With PBE+D3(BJ), we obtain for an atomically thin sheet of WSeS (space group C2/m, No. 12) (3L) a cleavage energy of 0.58 J/m2.
Calculations on the (001) face of α-cristobalite SiO2 (5.3 Å thick layer) with HSE06@PBE yield a theoretical smallest direct gap of 5.322 eV. In experiments on bulk SiO2 (P42/mnm), the optical gap is 8.75 eV (single crystal, 290 K, optical absorption threshold).